Calculated properties

Q: What does GGA-PBEsol give for Ti3MoCN3 (Amm2) (remark: without LO-TO splitting)?
A: The highest zone-center phonon frequency is 734 cm⁻¹.

Task: estimate the PBE+D3(BJ) result for ordered In0.5Ga0.5S0.25Se0.75 (P3m1, #156) (-2% uniaxial strain along [11-20]) (remark: without LO-TO splitting).
Answer: highest zone-center phonon frequency 297 cm⁻¹

Task: estimate the GGA-PBEsol result for coesite (SiO2) (-1.5% biaxial strain in the (001) plane) (remark: without LO-TO splitting).
Answer: highest zone-center phonon frequency 1227 cm⁻¹
In experiments on unstrained SiO2 (P42/mnm), the highest zone-centre phonon is 966.2 cm⁻¹ (Raman).

Task: estimate the GGA-PBE result for Ni3Si (Pm-3m, #221) (+3.6% biaxial strain in the (111) plane, other dimensions held) (remark: without LO-TO splitting).
Answer: highest zone-center phonon frequency 273 cm⁻¹

Task: estimate the EAM (force field) result for FeCoNi2 (F-43m, #216) (remark: without LO-TO splitting).
Answer: highest zone-center phonon frequency 276 cm⁻¹

Task: estimate the PET-OMat-S (machine-learned potential) result for HfRuCoNi (F-43m, #216) (remark: without LO-TO splitting).
Answer: highest zone-center phonon frequency 166 cm⁻¹

Task: estimate the SevenNet-l3i5 (machine-learned potential) result for BaSr2O3 (P-3m1, #164) (remark: without LO-TO splitting).
Answer: highest zone-center phonon frequency 397 cm⁻¹

Q: What does CHGNet 0.3.0 (machine-learned potential) give for RuIr (P-6m2, #187) (-3.6% biaxial strain in the (0001) plane, other dimensions held) (remark: without LO-TO splitting)?
A: The highest zone-center phonon frequency is 204 cm⁻¹.

Q: What does CHGNet 0.3.0 (machine-learned potential) give for Sc4AlN5 (I4/mmm) (at 2.5 GPa) (remark: without LO-TO splitting)?
A: The highest zone-center phonon frequency is 664 cm⁻¹.

Q: What does MACE-MPA-0 (machine-learned potential) give for ordered Ta1.5Nb1.5Si2 (Amm2, #38) (remark: without LO-TO splitting)?
A: The highest zone-center phonon frequency is 416 cm⁻¹.

Q: What does MACE-MPA-0 (machine-learned potential) give for MgZn5Se6 (Cm, #8) (remark: without LO-TO splitting)?
A: The highest zone-center phonon frequency is 282 cm⁻¹.

Q: What does SevenNet-l3i5 (machine-learned potential) give for AlBAs2 (R3m, #160) (remark: without LO-TO splitting)?
A: The highest zone-center phonon frequency is 579 cm⁻¹.

Task: estimate the r²SCAN result for InGa2P3 (C222, #21) (remark: without LO-TO splitting).
Answer: highest zone-center phonon frequency 375 cm⁻¹

Q: What does GGA-PBE give for W4Nb (I4/mmm) (remark: without LO-TO splitting)?
A: The highest zone-center phonon frequency is 248 cm⁻¹.

Task: estimate the GGA-PBEsol result for PtInAl (F-43m, #216) (+3.6% biaxial strain in the (001) plane) (remark: without LO-TO splitting).
Answer: highest zone-center phonon frequency 245 cm⁻¹

Task: estimate the GGA-PBEsol result for C11b Hf2Cu (-1.6% biaxial strain in the (001) plane) (remark: without LO-TO splitting).
Answer: highest zone-center phonon frequency 162 cm⁻¹

Task: estimate the GGA-PBEsol result for SiGe (I-4m2) (+3% uniaxial strain along [110]) (remark: without LO-TO splitting).
Answer: highest zone-center phonon frequency 464 cm⁻¹
Experiment gives Si0.5Ge0.5 (diamond-type random alloy, Fd-3m) a highest zone-centre phonon of 490 cm⁻¹ (film, 300 K, Raman scattering).

Q: What does Tersoff (force field) give for BC8 Si (remark: without LO-TO splitting)?
A: The highest zone-center phonon frequency is 516 cm⁻¹.
In experiments on Si (diamond cubic, Fd-3m), the highest zone-centre phonon is 520.4 cm⁻¹ (Raman spectroscopy).

Q: What does GGA-PBEsol give for PdCo3 (Pm-3m, #221) (on the lattice of PdCu3) (remark: without LO-TO splitting)?
A: The highest zone-center phonon frequency is 212 cm⁻¹.

Q: What does GGA-PBE give for AuScPb2 (Fm-3m) (remark: without LO-TO splitting)?
A: The highest zone-center phonon frequency is 123 cm⁻¹.

Task: estimate the GGA-PBE result for cubic SrZrO3 (Pm-3m, #221) (remark: without LO-TO splitting).
Answer: highest zone-center phonon frequency 531 cm⁻¹

Q: What does r²SCAN give for HfMoN2 (P-6m2, #187) (remark: without LO-TO splitting)?
A: The highest zone-center phonon frequency is 599 cm⁻¹.

Task: estimate the PET-OMat-S (machine-learned potential) result for Ru2CoNi (P-6m2, #187) (remark: without LO-TO splitting).
Answer: highest zone-center phonon frequency 274 cm⁻¹

Task: estimate the GGA-PBEsol result for TiMoRu2 (P4/mmm, #123) (remark: without LO-TO splitting).
Answer: highest zone-center phonon frequency 284 cm⁻¹